Calculated properties

Within r2SCAN, CaBe(CO3)F2 [Pma2] is found to have a magnetic moment of 0.00 μB per atom.

Within r2SCAN, V2As [Pmmn] (spin-unpolarized) is found to have a volume of 13.8 Å³ per atom.

Within an independent-particle absorption spectrum with spin-orbit coupling (PBE, with HSE06's shift), Cs2UO4 [I4/mmm] (gap: HSE06, wavelength: 589, thickness: 500) is found to have a calculated height of the onset of absorption above the band gap with spin-orbit coupling of 0.56 eV, a spread of the onset of absorption between polarisations with spin-orbit coupling of 0.46 eV, an absorption coefficient at 589 nm with spin-orbit coupling of 0.00 per μm, a limiting solar efficiency of a film 500 nm thick with spin-orbit coupling of 0.5 %, a refractive index at 589 nm with spin-orbit coupling of 1.99 and a birefringence at 589 nm with spin-orbit coupling of 0.008.

Within PBE, Ti2ON [P4/mmm] is found to have a formation energy of -2.02 eV per atom.

Within r2SCAN, LaOF [P-62m] is found to have a volume of 14.6 Å³ per atom. In the lab, LaOF (R-3m) shows a volume of 15.96 Å³/atom (diffraction).

Within r²SCAN+U, Sr4Co2Fe2O11 [Fmmm] is found to have a volume of 12.2 Å³ per atom.

LiGaS2 [I-42d] was studied in r2SCAN, where its density equals 2.92 g/cm³. Experimentally, LiGaS2 (Pna21) has a density of 2.94 g/cm³ (calculated X-ray density).

Within HSE06, phenakite-type Li2MoO4 is found to have a calculated band gap of 5.95 eV.

CaSi(BO3)2 [Ibam] was studied in PBE, where its volume equals 11.8 Å³ per atom.

Within r2SCAN, Li4CO4 [Cmcm] is found to have a formation energy of -1.87 eV per atom.

Within HSE06, BaCuBi [P63/mmc] is found to have a calculated least direct gap of 0.25 eV, a density of 7.29 g/cm³ and an energy above competing phases of -37 meV/atom.

Within r²SCAN+rVV10, Rb2CuHgBr6 [P21/c] is found to have a largest atomic moment of 0.46 μB, a magnetisation of 0.00 T and a lead of parallel spins over the best other order of -5 meV per magnetic atom.

Within r²SCAN+U, Ac2NiMnO6 [P4/mmm] is found to have a formation energy of -2.81 eV per atom.

CsLuBiF7 [P1] (spin-unpolarized) was studied in r2SCAN, where its density equals 6.07 g/cm³ and its cohesive energy equals 4.75 eV/atom.

Within HSE06, AgAuCl4 [P21/c] is found to have a calculated least direct gap of 1.78 eV.

Si2H6Cl [P1] was studied in r²SCAN+D4, where its magnetic moment equals 0.00 μB per atom.

Within PBE, cubic BaTiO3 [Pm-3m] is found to have a volume of 13.0 Å³ per atom. Experimentally, it has a volume of 12.86 Å³/atom (diffraction).

Within PBEsol against the same mixture, LiPtAl2 [Fm-3m] (compare: mixture) is found to have an energy in PBEsol above the mixture of its competing phases of -29 meV per atom.

LaMo4C4 [I4/m] was studied in r2SCAN, where its density equals 7.94 g/cm³, its energy above competing phases equals -38 meV/atom, its cohesive energy equals 6.57 eV/atom and its states at Fermi level equals 0.52 per eV per atom.

HgCH3Cl [P21/m] was studied in r²SCAN+D4, where its volume equals 16.3 Å³ per atom.

Within HSE06, Rb2Sr4PbBi2 [I4/mmm] is found to have a calculated band gap of 0.74 eV.

ε-NbN was studied in r2SCAN, where its density equals 8.21 g/cm³, its energy above competing phases equals 246 meV/atom, its cohesive energy equals 6.70 eV/atom and its states at Fermi level equals 0.57 per eV per atom. In experiments on NbN (NaCl type, Fm-3m), the cohesive energy is 7.49 eV per atom. In experiments on NbN (cubic, Fm-3m), the density is 8.47 g/cm³ (298 K).

Within r2SCAN, HgPdS2 [P21/c] is found to have a calculated least direct gap of 1.21 eV.

FeAuF6 [P-1] was studied in r²SCAN+U, where its magnetic moment equals 0.00 μB per atom.